[r2SCAN] HfVSe4 (P21/c, monoclinic), (001)-oriented surface, d_slab = 11.9 Å: calculated band gap = 0.00 eV
[PBE] LaCu2Sn2 (P4/nmm, tetragonal): density of states within about 0.4 eV of the Fermi level = 0.377 states/eV per atom
[PBE+D3(BJ)] Sb4S3Te3 (Cm, monoclinic), two-dimensional structure, 2L (remark: doubtful): electron affinity = 5.33 eV
[PET-MAD-S 1.6 (machine-learned potential)] HfZr4N5 (Immm): energy of formation = -1.97 eV per atom
[PBE] InGaAs2 (Cm, monoclinic), (010)-oriented surface, d_slab = 8.3 Å (remark: doubtful: it includes the strain energy of another functional's geometry): surface energy = 0.47 J/m²
[PBEsol] zinc germanium dinitride (R3m, rhombohedral) (remark: without LO-TO splitting): top optical phonon = 780 cm⁻¹ [experiment: ZnGeN2 (Pna21): highest zone-centre phonon 785.9 cm⁻¹ (single crystal, polarized micro-Raman)]
[LDA] alpha-tin(II) oxide (P4/nmm, tetragonal), two-dimensional structure, 2L: cleavage energy = 0.49 J/m²
[HSEsol] InGaBP3 (P3m1, trigonal): calculated smallest direct gap = 0.898 eV
[PBEsol+D3(BJ)] Ge2N2O (Cmc21, orthorhombic), hydrogen substituting for oxygen, doped with 25% hydrogen: net spin moment of the cell = 0.937 μB, largest spin moment on one atom = 0.166 μB
[PBE+D3(BJ)] NbWS4 (Pmmn, orthorhombic), two-dimensional structure, 1L: energy of formation = -0.96 eV per atom
[HSE06] tungsten(IV) selenide, molybdenum substituting for tungsten in a sheet, 1 in every 12 substituted: electron affinity = 3.35 eV
[HSEsol] hafnium(IV) selenide, two-dimensional structure: electron affinity = 4.90 eV
[SevenNet-l3i5 (machine-learned potential)] Lu (P63/mmc): volume = 29.5 Å³ per atom [experiment: volume 29.69 Å³/atom (diffraction)]
[PET-OMat-S (machine-learned potential)] InAlN2 (P3m1, trigonal), (11-20)-oriented surface, d_slab = 9.9 Å: surface energy = 1.30 J/m²
[r2SCAN] BaSrBi6 (P4/mmm, tetragonal): density of states within about 0.4 eV of the Fermi level = 0.538 states/eV per atom
[PBE] PbSn2SSe2 (P-3m1, trigonal), (10-10)-oriented surface, d_slab = 7.3 Å: calculated band gap = 0.56 eV
[PBE+D3(BJ)] Mo3VS7Se (Cm, monoclinic), neutral sulfur monovacancy (site 4 of 7), 24-atom cell, μi = μi(pure element): defect formation energy = 3.37 eV
[MACE-MPA-0 (machine-learned potential)] WSSe (Pm, monoclinic) (remark: doubtful: it includes the strain energy of another functional's geometry): energy of formation = -0.65 eV per atom
[HSE03] Mo2TeS3, two-dimensional structure: ionization potential = 5.66 eV
[PBE] HfZrSe2Te2 (Pm), sheet, 1 layer: density of states within about 0.2 eV of the Fermi level = 0.210 states/eV per atom
[PBEsol] Ge5Si (Cm, monoclinic), phosphorus substituting for silicon, biaxially strained by +1.5% in the (11-20) plane ({110} in cubic notation), substituted fraction 1/4 (remark: doubtful: it includes the strain energy of another functional's geometry): substitution energy = 0.23 eV
[SevenNet-0 (machine-learned potential)] NbW2MoSe8 (Pmm2, orthorhombic), neutral antisite molybdenum on the tungsten sublattice (site 1 of 2), 24-atom cell, μi = μi(pure element) (remark: doubtful: it includes the strain energy of another functional's geometry): defect formation energy = -0.35 eV
[revPBE] hexagonal lanthanum sesquioxide, (0001)-oriented surface, d_slab = 12.4 Å: calculated smallest direct gap = 4.179 eV [experiment: La2O3 (C-form, Ia-3): optical gap 5.6 eV (film, onset of strong absorption, UV absorption edge)]
[MS2] GeSi2 (P3m1, trigonal), aluminum substituting for silicon (next to 4 Si), 1 in every 16 substituted (remark: doubtful: it includes the strain energy of another functional's geometry): substitution energy = 0.90 eV
[vdW-DF2] karrooite (magnesium dititanate) (Cmcm, orthorhombic), (001)-oriented surface, d_slab = 5.1 Å: ionization potential = 6.12 eV
[PBE] β-elemental tin (I41/amd, tetragonal): density of states within about 0.2 eV of the Fermi level = 0.502 states/eV per atom, mean Fermi velocity = 12.38 10⁵ m/s
[r2SCAN] NaSnN (P63mc, hexagonal), (11-20)-oriented surface, d_slab = 10.0 Å (remark: doubtful: it includes the strain energy of another functional's geometry): surface energy = 0.88 J/m²
[PBEsol] Ba3ZrTi2O9 (Cmm2), N substituting for O (next to 2 Ti), 1 in 18: substitution energy = 5.10 eV
[PBEsol] HfZrO4 (P21/c): calculated smallest direct gap = 3.609 eV
[MACE-MPA-0 (machine-learned potential)] palladium monosilicide (P213, cubic), (001)-oriented surface, d_slab = 4.9 Å: surface energy = 0.66 J/m²
[PBEsol] Ni3Sb4 (C2/m, monoclinic), (001)-oriented surface, d_slab = 15.7 Å: surface energy = 0.63 J/m²
[optB86b-vdW] wurtzite aluminium nitride (P63mc, hexagonal), (10-10)-oriented surface, d_slab = 13.6 Å: ionization potential = 5.78 eV [experiment: AlN (P63mc): ionisation energy 9.5 eV (air-exposed epitaxial film, unchanged after sputter and anneal, synchrotron ARUPS)]